* AuMn (Pm$\bar{3}$m), neutral Au vacancy, 32-atom cell: DFT-PBEsol density of electronic states g(E) within roughly 0.4 eV on either side of the Fermi level 0.604 states/eV per atom, total spin magnetic moment of the cell 0.000 Bohr magnetons, maximum atom-resolved spin moment 3.839 Bohr magnetons
* GeO$_8$SnZr$_2$ (I$\bar{4}$2m): revPBE E$_{form}$ -2.4 eV per atom
* Ge$_2$NiPt (P2$_1$/m), (010) face, 7.2 Å film: DFT-PBEsol E$_{vac}$ − E$_F$ 4.8 eV
* InGaSb2 (P3m1), (11-20) surface, 4.5 Å film: vdW-DF-cx (remark: doubtful: it includes the strain energy of another functional's geometry) specific surface energy 0.4 J m-2
* HfZrS4 (Pc): PET-OMat-S (machine-learned potential) atomic volume 20 Å³/atom
* As$_3$In$_5$P$_2$ (R3m), (11$\bar{2}$0) face, 8.6 Å film: DFT-PBE mean NN distance 2.599 Å, vertical distance between the film's topmost and bottommost nuclei 7.178 Å, minimum interatomic distance 2.548 Å
* AlAs$_6$Ga$_5$ (Cm), (010) face, 12.2 Å film: DFT (LDA) (remark: doubtful: it includes the strain energy of another functional's geometry) specific surface energy 0.8 J m-2
* BaGeLi$_2$S$_4$ (I$\bar{4}$2m), neutral Ba vacancy, 32-atom cell: optB88-vdW (remark: doubtful: the moment doesn't fit the electron count, so bands are partly filled on this k-mesh) total spin magnetic moment of the cell 1.737 Bohr magnetons, maximum atom-resolved spin moment 0.111 Bohr magnetons
* Mg2HgZnO4 (Pmmm), under +1% of biaxial strain in the (100) plane: DFT (LDA) density of electronic states g(E) within roughly 0.4 eV on either side of the Fermi level 0.084 states/eV per atom
* CuP$_2$Sn (I$\bar{4}$2d), (110) face, 5.9 Å film: DFT (LDA) E$_{vac}$ − E$_F$ 5.1 eV
* Al$_5$As$_3$InP$_2$Sb (P1): DFT-PBE (remark: doubtful) static k value 12
* Ge$_2$HfO$_8$Zr (I$\bar{4}$), neutral Zr-on-Ge antisite defect (site 2 of 2), 24-atom cell: HSE06@PBE computed maximum bandgap in the neighbourhood of the Fermi energy 6.184 eV, computed gap between the highest occupied and lowest unoccupied levels 6.184 eV
* Ge$_2$Sb$_4$Se$_3$Te$_5$ (Cm), sheet, 1 layer: DFT (LDA) computed band-gap energy 0.5 eV
* HfN$_3$NbZr (Imm2): DFT-PBEsol E$_{form}$ -1.7 eV per atom
* HfTi$_2$ (C2/m), (100) face, 5.3 Å film: DFT-PBE E$_{vac}$ − E$_F$ 3.4 eV
* SnSi4C5 (R3m), B substituting for C (site 3 of 5), 1 in 20: DFT (LDA) cell parameter a 3.160 Å, c lattice constant 39.22 Å, average nearest-neighbor distance at the 3-coordinate dopant site 1.947 Å, lattice volume change on a per-atom basis 0.600 %
* MgCdSSe (R3m), As substituting for S, 1 in 7: DFT-PBEsol substitutional energy 2.6 eV
* zincblende zinc selenide (F$\bar{4}$3m), (110) face, 8.0 Å film: DFT-PBE conduction band minimum below the vacuum level 3.5 eV [experimental value: electron affinity 4.12 eV ((110) face, photoemission ionisation energy minus band gap)]
* AlAs$_3$GaIn (P3m1), (11$\bar{2}$0) face, 6.2 Å film: DFT (LDA) (remark: doubtful: it includes the strain energy of another functional's geometry) specific surface energy 0.8 J m-2
* GePt$_2$Si, (100) film, about 8 Å thick ({110} on the underlying tetragonal axes), with Ta for the outermost Ge: DFT-PBE mean NN distance 2.491 Å, geometric thickness (center to center of the outermost atoms) 5.142 Å, distance from a substituted site to the nearest host atom in the film 2.510 Å
* As$_3$GaIn$_5$PSb$_2$ (Cm): SevenNet-l3i5 (machine-learned potential) atomic volume 30 Å³/atom
* SnF4 (I4/mmm), sheet, 1 layer: DFT (LDA) energy of cleavage 0.5 J m-2
* Cu$_2$O$_8$SSe (Amm2): DFT (LDA) magnetization M 0.1 μB/atom
* ScCd3 (P63/mmc), (0001) surface, 9.6 Å film: rev-vdW-DF2 E$_{vac}$ − E$_F$ 4.1 eV
* romarchite (tin monoxide), sheet, 3 layers: LDA (VWN) computed band-gap energy 0.5 eV [experimental value: SnO (P4/nmm): optical gap 4.2 eV (nanostructure, 1 layer, electron energy-loss onset)]
* Ag$_2$BiO$_3$ (Pc), neutral O interstitial, 24-atom cell, from the pure elements: revTPSS (remark: doubtful: it includes the strain energy of another functional's geometry) E$_f$ 0.9 eV
* BGaN$_2$ (P3m1), neutral B vacancy, 36-atom cell: DFT (r2SCAN) average outward displacement of the defect's nearest neighbors 0.039 Å, greatest distance moved by any host atom 0.409 Å
* L1₁-ordered CuPt, (10$\bar{1}$0) face, 6.2 Å film: EAM (force field) specific surface energy 2.6 J m-2
* rocksalt vanadium carbide (Fm$\bar{3}$m), (001) face, 22.6 Å film: DFT (r2SCAN) E$_{vac}$ − E$_F$ 4.3 eV [experimental value: VC (Fm-3m): work function 3.85 eV (298 K)]
* AgBi$_2$IrLu$_2$ (R3m), neutral Ir vacancy, 24-atom cell: DFT-PBEsol density of electronic states g(E) within roughly 0.4 eV on either side of the Fermi level 0.226 states/eV per atom
* Al$_2$InN$_3$ (Cm): HSE06@PBE computed maximum bandgap in the neighbourhood of the Fermi energy 2.971 eV, computed gap between the highest occupied and lowest unoccupied levels 2.971 eV
* Pt2STe (R3m), sheet, 3 layers: PBE+D3(BJ) (remark: doubtful) E$_{vac}$ − E$_F$ 4.6 eV